Calculated properties

Crystal; Space group; Method; Remark; Maximum zone-center phonon frequency (no LO-TO splitting) [cm⁻¹]; measured
h-BN; -; LDA; without LO-TO splitting; 1396; highest zone-centre phonon 1365 cm⁻¹ (hexagonal layered (h-BN), powder, Raman spectroscopy)
Zn2SeTe; R3m, no. 160; r2SCAN; without LO-TO splitting; 209; -